First-principles data

## Ga<sub>2</sub>S<sub>3</sub> (R-3m), at p = 3 GPa
PET-OMAD-S+D3(BJ) (machine-learned potential) results
V/N: 16.7 A^3/atom
experimental value: Ga2S3 (Cc) at ambient pressure: volume 21.34 Å³/atom (294 K, diffraction)

## Nb<sub>2</sub>Se<sub>3</sub> (P2<sub>1</sub>/m)
DFT (r2SCAN) results
V/N: 20.6 A^3/atom
experimental value: volume 20.02 Å³/atom (diffraction)

## ZrNiAl-type AlPdGd
LDA+U results
density of electronic states g(E) within roughly 0.2 eV on either side of the Fermi level: 0.678 states/eV per atom
spin polarization near the Fermi level: 7.86 %
largest atomic spin magnetic moment: 6.952 μB

## Sn<sub>2</sub>TiY<sub>3</sub>N<sub>2</sub> (P3m1)
hybrid DFT (HSE06) results
calculated energy gap: 0.00 eV

## FeRuBi<sub>2</sub>O<sub>6</sub> (P4/mmm), at p = 5 GPa
hybrid DFT (HSE06) results
largest atomic spin magnetic moment: 4.151 μB

## Ga<sub>2</sub>MgSe<sub>2</sub>S<sub>2</sub> (C2)
DFT (PBEsol) results
remark: without LO-TO splitting
highest optical phonon frequency at Γ: 352 1/cm

## CoLaMg<sub>2</sub>Ba (P4/mmm)
hybrid DFT (HSE06) results
calculated energy gap: 0.00 eV

## Pb2BiNbO6 (C2/m)
MACE-MPA-0 (machine-learned potential) results
V/N: 15.6 A^3/atom

## Mo<sub>6</sub>HfP<sub>4</sub> (P-6m2)
hybrid DFT (HSE06) results
density of electronic states g(E) within roughly 0.4 eV on either side of the Fermi level: 0.474 states/eV per atom

## C<sub>10</sub>H<sub>10</sub>FeN<sub>4</sub>O<sub>10</sub> (P-1), at p = 4.5 GPa
DFT (r2SCAN) results
electron effective mass m*: 2.49 m_0

## ScBiS3 (R3c), -2% biaxial strain in the (0001) plane
hybrid DFT (HSE06) results
cell length a: 6.690 Å
unit-cell parameter c: 18.18 Å
crystallographic density D<sub>x</sub>: 4.949 g/cc
mean nearest-neighbour distance: 2.583 Å
shortest Bi nearest-neighbour distance: 2.757 Å
maximum distance from Bi to its first-shell neighbors: 2.820 Å

## Fe<sub>7</sub>Mn (I4/mmm), +5.4% [100]/[001] shear strain
PBEsol+DMFT results
maximum dynamically screened moment of a d shell in the paramagnetic state: 1.865 μB
largest instantaneous d-shell magnetic moment: 2.645 μB